Calculated properties

| compound | space group | system | measured | method | shear elastic modulus [GPa] | modulus of elasticity in tension [GPa] |
|---|---|---|---|---|---|---|
| Zn₆Gd₂Ge₃ | P6̄2m | - | - | DFT (r2SCAN) | 57 | 141 |
| GaNi₂Li | I4/mmm | - | - | DFT (PBE) | 56 | 146 |
| inverse weberite MnFeF₅·2H₂O | - | - | - | r²SCAN+U | 29 | 74 |
| HgTlF₂ | P4/nmm | - | - | r²SCAN+rVV10 | 14 | 35 |
| epsilon-V₄Ag₂O₁₁ | - | - | - | r²SCAN+rVV10 | 37 | 99 |
| Al₃Ho | P6₃/mmc | - | - | DFT (PBE) | 40.4 | 102 |
| AuLu | Cmcm | - | - | DFT (r2SCAN) | 20 | 57 |
| Pt₂CaB | P6₂22 | - | - | DFT (r2SCAN) | 44 | 119 |
| Ni5PtAl4 | R-3m | no spin | - | DFT (r2SCAN) | 47 | 131 |
| galaxite (Al₂MnO₄) | - | - | shear modulus 88.7 GPa (single crystal, Brillouin scattering) | DFT (r2SCAN) | 83 | 218 |
| BaHg2Bi2 | P-3m1 | - | - | DFT (r2SCAN) | 10 | 27 |
| WNaF₇ | Cm | - | - | DFT (r2SCAN) | 9 | 22 |